Simulation summary

Nb2WSi3C6 (P3m1, no. 156), +6.75% [11-20]/[0001] shear strain by PBEsol → strain energy 6.662 meV/atom, τ 2.128 GPa
CrO (P-62m, no. 189) by SevenNet-l3i5 (machine-learned potential) (remark: not the ground state) → V/N 11.3 A^3/atom
NaUO4 (R-3m, no. 166), biaxially strained by +3.6% in the (0001) plane, cell otherwise fixed by r2SCAN+SOC → average DOS within approximately ±0.2 eV of the Fermi level 0.268 states/eV per atom, strain energy 33.14 meV/atom, average in-plane stress (tensile positive) 10.02 GPa
ordered KBr0.8I0.2 (C2/m, no. 12) by OFR2 (remark: doubtful: it includes the strain energy of another functional's geometry) → formation energy per atom -1.90 eV atom⁻¹
Fe4MnPd3 (P4/mmm) by HISS → calculated E_gap 0.00 eV
TaMoSi2C4 (P3m1), P3m1 order with 10% unlike pairs by PET-MAD-S 1.6 (machine-learned potential) → formation energy per atom 0.02 eV atom⁻¹
SnPd4In (Cmmm) by r2SCAN → V/N 16.6 A^3/atom
ZrSn2Se6 (P-3m1, no. 164) by r2SCAN+D3(BJ) (remark: doubtful: two programs disagree under rev-vdW-DF2) → cell parameter along the c axis 18.60 Å
ZrB12 (Fm-3m, no. 225) by CHGNet 0.3.0 (machine-learned potential) → V/N 7.8 A^3/atom [experiment: volume 7.81 Å³/atom (140 K, diffraction)]
Mg2InSbO6 (R3, no. 146), [0001] axis strained uniaxially by +1% by HSE06 → calculated E_gap 4.05 eV
Mn2Ir3Ge (P63/mmc, no. 194) by LDA (remark: not the ground state) → net spin moment 1.39 μB per atom
BiTe (Fm-3m, no. 225), biaxially strained by +0.75% in the (001) plane by HSE06 → calculated E_gap 0.00 eV
MnCo2Pd5 (Cmmm, no. 65) by PBEsol → theoretical density 10.82 g/cm^3, avg. NN distance r_NN 2.664 Å, cell length a 5.351 Å, lattice constant b 7.522 Å, cell parameter along the c axis 5.375 Å, ⟨d⟩ from the Pd site to its 12 NNs 2.675 Å
Ti5In4Si (P4/mmm) by r2SCAN → average DOS within approximately ±0.2 eV of the Fermi level 0.665 states/eV per atom
Sr3Al3Si2SbO14 (P321, no. 150) by r2SCAN → V/N 12.8 A^3/atom
RuAuF6 (R-3m, no. 166) by HSE06 (remark: doubtful) → electron band mass 3.05 m0